At the PET-OMAD-S (machine-learned potential) level, Nb2SiC (P63/mmc) shows an E_form of -0.64 eV per atom.

According to r2SCAN meta-GGA, CaSc2TiP4 (P2/m) has a DOS near E_F (about ±0.2 eV) of 0.153 states/eV per atom.

According to r2SCAN meta-GGA, Ta2Pd2AlIn (P-4m2) has a C33 of 232.7 GPa, a C44 of 81.54 GPa, a Voigt-Reuss-Hill Poisson ratio ν_VRH of 0.309, a longitudinal sound velocity v_l (polycrystalline) of 4.923 km/s, a polycrystalline transverse sound velocity of 2.586 km/s and a Debye temperature from elastic constants of 322.9 K.

At the r2SCAN meta-GGA level, gallium phosphate (GaPO4) (C2/m) (using the GaVO4 cell parameters) shows a computed band gap E_g of 1.62 eV. Experimentally, unstrained GaPO4 (P3121) has a band gap of 7.1 eV.

According to r2SCAN meta-GGA, IrCu7 (P4/mmm) has a V/N of 11.9 Å3/atom.

According to MS-PBEl, RuCo2Ni2Si10 (R3m) (remark: doubtful: it includes the strain energy of another functional's geometry) has an E_form of -0.33 eV per atom.

According to DFT (PBEsol), barium stannate (BaSnO3) (R-3) (at 10 gigapascals) has a m_e* of 0.36 m_0. When BaSnO3 (Pm-3m) is measured, the electron mass is 0.4 m_e (film, 298 K, La-doped, epitaxial on (001) SrTiO3, from thermopower vs carrier density).

At the HSE06 hybrid DFT level, B2Al3N4P (I-4m2) shows a computed band gap E_g of 2.15 eV.